First-principles data

Formula  Symmetry  System  Theory  Remark  Result  measured
Nb6WPd  I4/mmm  (100) surface, 9.2 Å film  DFT-HSE06  -  theoretical bandgap energy 0.00 eV  -
monoclinic Si  C2/m, #12  neutral lattice vacancy (site 2 of 3), periodic cell with 54 atoms  DFT-HSE06  doubtful: the moment doesn't fit the electron count, so bands are partly filled on this k-mesh  theoretical E_LUMO − E_HOMO 0.000 eV; total spin moment ms of the cell 1 μB; highest spin magnetic moment among all atomic sites 0.223 μB  -
hexagonal LuRhSn (10-10) surface  P-62m, #189  19.5 Å slab  r2SCAN+SOC  doubtful: it includes the strain energy of another functional's geometry  surface energy σ 1.50 J/m²  -
SnTi3O7  P21/m  Bi substituting for Sn, 1 in 4  DFT-PBEsol  doubtful  total spin moment ms of the cell 0.258 μB; highest spin magnetic moment among all atomic sites 0.035 μB  -
tetragonal Al2CaSe4 (100) surface  I422, #97  7.4 Å slab  HISS  -  electron affinity (EA) 2.94 eV  -
hexagonal MoP4TaW2 (11-20) surface  P-6m2, #187  8.1 Å slab  r2SCAN+SOC  -  work function Φ 4.54 eV  -
tetragonal Ga2GeMgN4 (100) surface  I-42m, #121  11.4 Å slab  PBEsol+D3  -  electron affinity (EA) 5.56 eV  -
LaCrFeP2  I-4m2  -  DFT-PBEsol  -  a-axis lattice constant 3.770 Å; cell parameter along the c axis 11.28 Å  -
tetragonal AgAu6  P4/mmm, #123  silver-site nickel, 1 out of 4  AM05  doubtful: it includes the strain energy of another functional's geometry  ΔE_sub 0.72 eV  -
orthorhombic Al3As4Ga2Sb  Imm2, #44  -  DFT-PBEsol  -  effective mass of electrons 0.08 m_e  -
monoclinic O9Pb3SnTiZr  Cm, #8  -  DFT-PBEsol  -  effective mass of electrons 0.36 m_e  -
rhombohedral Au2Cu3InSn6  R-3, #148  -  PET-OMat-S (machine-learned potential)  -  wavenumber of the lowest-lying optical phonon at the Brillouin zone centre (negative if imaginary) 24.19 cm^-1  -
monoclinic AsMo3P6SbW  Cm, #8  -  DFT-HSE06  -  DOS near EF (about ±0.4 eV) 0.132 states/eV per atom; excess enthalpy over a mechanical mixture of Cm WMo3P6As2 and Cm WMo3P6Sb2 2.862 meV atom⁻¹  -
hexagonal BaLaZn4  P6/mmm, #191  barium-site calcium, dopant: Ca, 25%  r2SCAN+SOC  -  DOS near EF (about ±0.4 eV) 0.683 states/eV per atom  -
hexagonal AlCOY  P6_3mc, #186  -  GW (G₀W₀@r2SCAN)  -  theoretical bandgap energy 2.34 eV  -
monoclinic AsP  P2_1/m, #11  2D sheet, 1-layer  vdW-DF2  doubtful: it includes the strain energy of another functional's geometry  ΔEf 0.23 eV/atom  -
monoclinic AuO  C2/c, #15  -  DFT-r2SCAN  -  ΔEf -0.12 eV/atom  -
tetragonal Ca4Ga2In2NP3  I4mm, #107  -  MACE-MPA-0 (machine-learned potential)  -  ΔEf -0.65 eV/atom  -
tetragonal Ge3La2Rh4Zn  P-4m2, #115  neutral rhodium antisite on the germanium site (5-fold site), 30-atom cell, μi = μi(pure element)  DFT-HSE06  doubtful: it includes the strain energy of another functional's geometry  ΔEf 2.09 eV  -
monoclinic CuFrLi2Na2P2  C2/m, #12  -  PET-MAD-S 1.6 (machine-learned potential)  -  volume per atom 25.9 Å3/atom  -
monoclinic At4Ta  C2/m, #12  tantalum-site niobium, dopant: Nb, 12.5%  TPSSh  -  theoretical widest band gap in the vicinity of the Fermi level 0.605 eV; theoretical E_LUMO − E_HOMO 0.605 eV  -
chalcopyrite AgAlSe2  -  -  GAM  -  volume per atom 26.7 Å3/atom  volume = 23.83 Å³/atom (diffraction)
rhombohedral Li2Na2P2Sr  R-3m, #166  -  DFT-HSE06  -  theoretical widest band gap in the vicinity of the Fermi level 1.796 eV; theoretical E_LUMO − E_HOMO 1.796 eV  -
hexagonal Co6HfSi6 (10-11) surface  P6/mmm, #191  11.0 Å slab  PET-OMat-S (machine-learned potential)  -  surface energy σ 1.99 J/m²  -